Simulation summary

At the HSE06 level, ZrPtGe (F-43m) (at 6 GPa) shows a volume of 18.8 Å³ per atom. When ZrPtGe (Pnma) at ambient pressure is measured, the volume is 16.91 Å³/atom (295 K, diffraction). At the HSE06 level, tetragonal Sc$_2$ZnAl (P4/mmm) (+3% (110) biaxial strain) shows a volume of 19.9 Å³ per atom. At the MS0 level, hexagonal La$_2$Ni$_3$Ge (P-6m2) (-0.5% (0001) biaxial strain) shows a volume of 19.5 Å³ per atom. At the PBEsol level, monoclinic InGa$_2$Al$_3$As$_4$Bi$_2$ (Cm) shows a volume of 26.4 Å³ per atom.